First-principles data

With DFT-LDA, we obtain for PtTe in R-3m a density of states within about 0.2 eV of the Fermi energy of 0.491 states/eV per atom and a ⟨v<sub>F</sub>⟩ of 7.978 10⁵ m/s. Calculations on ordered BiTeCl<sub>0.5</sub>I<sub>0.5</sub> in P3m1 with PET-OMAD-S+D3(BJ) (machine-learned potential) yield an elastic constant C<sub>44</sub> of 16.40 GPa and a VRH Poisson's ratio of 0.304. Calculations on SiC in Pm with AM05 yield a heat of formation of 0.5 eV per atom. Measurements on SiC (cubic, beta, F-43m) find a formation enthalpy of -65.3 kJ/mol (298.15 K). Calculations on Cd<sub>5</sub>Sn in R32 with PET-OMat-S (machine-learned potential) (remark: without LO-TO splitting) yield a maximum zone-center phonon frequency (no LO-TO splitting) of 99 1/cm. With DFT (PBEsol), we obtain for Ag<sub>2</sub>PbPAs in P4mm a theoretical density of 7.485 g/cm³, a mean nearest-neighbour distance of 2.692 Å, a unit-cell parameter a of 3.941 Å, a lattice constant c of 7.554 Å and an average of the 8 shortest interatomic distances from the Ag site of 2.714 Å. With PET-MAD-S 1.6 (machine-learned potential), we obtain for SrMgOS in R3m a volume per atom of 18 Å³ per atom. Calculations on TaNb3W4Mo4 in Cm (-1.5% uniaxial strain along [100]) with DFT (PBE) yield a unit-cell parameter a of 8.976 Å, a b lattice parameter of 6.445 Å, a lattice constant c of 7.208 Å, a theoretical density of 13.23 g/cm³, a mean nearest-neighbour distance of 2.743 Å and a shortest bond length from Ta to its first coordination sphere of 2.762 Å. With rev-vdW-DF2, we obtain for hexagonal MoTe<sub>2</sub> (+2% uniaxial strain along [11-20]) a calculated direct gap E<sub>g</sub>,dir of 0.971 eV. Experiment gives unstrained MoTe2 (P63/mmc) a smallest direct gap of 1.03 eV (room-temperature photoluminescence). Calculations on GeTiO<sub>3</sub> in Amm2 with GW (G0W0@PBEsol) yield a calculated direct gap E<sub>g</sub>,dir of 4.002 eV. Calculations on NaBiO<sub>2</sub> in R-3m with DFT (PBEsol) yield a calculated band gap E<sub>g</sub> of 0.9 eV. Calculations on Mn<sub>2</sub>FePtPd<sub>4</sub> in Pmm2 with DFT (PBE) (remark: not the ground state) yield a net spin moment of 1.5 μ_B/atom. Calculations on CdGeAs<sub>4</sub>P<sub>2</sub> in P-6m2 (at 3 GPa) with PBE+D3(BJ) yield a density of states within about 0.2 eV of the Fermi energy of 0.314 states/eV per atom. Calculations on MgGeFe<sub>4</sub>O<sub>8</sub> in F-43m (no spin) with WC (remark: doubtful: it includes the strain energy of another functional's geometry) yield a relative energy vs. the run started from ferromagnetic order of 459.3 meV per Fe atom. With DFT (PBEsol), we obtain for HfTi<sub>2</sub>VO<sub>8</sub> in P2 (+1.6% biaxial strain in the (010) plane) a maximum site-projected spin moment of 0.713 Bohr magnetons, an energy relative to the unstrained structure of 5.861 meV atom⁻¹ and a mean in-plane stress σ<sub>∥</sub> (positive = tensile) of 5.613 GPa. Calculations on HgSiSb<sub>2</sub> in P4/mmm with rev-vdW-DF2 yield a density of states within about 0.2 eV of the Fermi energy of 0.417 states/eV per atom and a ⟨v<sub>F</sub>⟩ of 9.360 10⁵ m/s. Calculations on wurtzite MgS in P63mc with r2SCAN meta-GGA yield a volume per atom of 23 Å³ per atom. When MgS (Fm-3m) is measured, the volume is 17.61 Å³/atom (diffraction). With rigid-ion Morse (force field), we obtain for Sr<sub>2</sub>SnTiO<sub>6</sub> in Fm-3m (-1.2% uniaxial strain along [110]) a volume per atom of 13 Å³ per atom. With r2SCAN+rVV10, we obtain for CdI2-type VTe<sub>2</sub> a density of states within about 0.2 eV of the Fermi energy of 0.723 states/eV per atom, a ⟨v<sub>F</sub>⟩ of 2.473 10⁵ m/s, a spin polarization near the Fermi level of 73.21 % and a maximum site-projected spin moment of 1.614 Bohr magnetons. Calculations on Cd2Pb in P63/mmc (at 6 GPa) with r2SCAN meta-GGA yield a calculated band gap E<sub>g</sub> of 0.0 eV. With PBE+D3(BJ), we obtain for ordered In<sub>0.75</sub>Ga<sub>0.25</sub>Se<sub>0.75</sub>S<sub>0.25</sub> in P3m1 a heat of formation of -0.5 eV per atom. With DFT (PBE), we obtain for Bi1 Ge1 Sb1 Te4 in P2/m, no. 10 (+3% biaxial strain in the (100) plane, other dimensions held) a mean nearest-neighbour distance of 2.995 Å, a shortest bond length from Te to its first coordination sphere of 2.940 Å and a distance from tellurium to the furthest atom in its first coordination sphere of 3.519 Å. Calculations on rock-salt PbTe in Fm-3m with GW (G0W0@PBE) yield a calculated band gap E<sub>g</sub> of 1.1 eV. In the lab, it shows a band gap of 0.19 eV (rock salt, 4 K, earlier experiment). With DFT-LDA, we obtain for h-BN in P63/mmc (-2% biaxial strain in the (0001) plane) a calculated direct gap E<sub>g</sub>,dir of 3.553 eV. As measured, BN (hexagonal (layered), P63/mmc) has a smallest direct gap of 6.42 eV (film, 300 K, photocurrent excitation spectroscopy). Calculations on KNaNiF<sub>4</sub> in I4mm with vdW-DF-cx yield a net spin moment of 0.3 μ_B/atom. Calculations on NbWMo<sub>2</sub> in P2/m (-1% biaxial strain in the (001) plane) with DFT (PBE) yield a density of states within about 0.2 eV of the Fermi energy of 0.470 states/eV per atom, a ⟨v<sub>F</sub>⟩ of 7.234 10⁵ m/s, an energy relative to the unstrained structure of 3.952 meV atom⁻¹ and a mean in-plane stress σ<sub>∥</sub> (positive = tensile) of -3.893 GPa. Calculations on FeCo<sub>3</sub>Ni<sub>3</sub>Ge in P4mm with DFT (PBEsol) yield a unit-cell parameter a of 3.515 Å, a lattice constant c of 6.952 Å, a theoretical density of 9.305 g/cm³ and a mean nearest-neighbour distance of 2.449 Å. Calculations on Al<sub>7</sub>P<sub>3</sub>As<sub>2</sub>Sb<sub>2</sub> in R3m (-3% biaxial strain in the (0001) plane) with r2SCAN meta-GGA yield a unit-cell parameter a of 3.927 Å, a lattice constant c of 70.78 Å, a theoretical density of 3.558 g/cm³, a mean nearest-neighbour distance of 2.412 Å, a shortest bond length from P to its first coordination sphere of 2.361 Å and a distance from phosphorus to the furthest atom in its first coordination sphere of 2.392 Å. With PET-OMat-S (machine-learned potential), we obtain for NaCl a volume per atom of 23 Å³ per atom. Experiment gives it a volume of 22.19 Å³/atom (diffraction). Calculations on CdHgH2F2 in Cmmm with PBE+D3(BJ) yield a volume per atom of 14 Å³ per atom. Calculations on K2TeBr6 in Fm-3m (at 2 GPa) with HSE06@PBE (remark: doubtful: the step to a band edge, which was taken from another method's bands, may not hold here) yield a calculated direct gap E<sub>g</sub>,dir of 2.690 eV. Calculations on ordered PbZr<sub>0.5</sub>Ti<sub>0.5</sub>O<sub>3</sub> in P4/mmm (at 3 GPa) with r2SCAN meta-GGA yield a reciprocal of the direction-averaged inverse hole effective mass of 0.462 m0. Calculations on CdHgZnS<sub>3</sub> in P3m1 (+2% biaxial strain in the (0001) plane, other dimensions held) with DFT (PBE) yield a lowest zone-centre optic mode frequency (negative when imaginary) of 32.97 1/cm.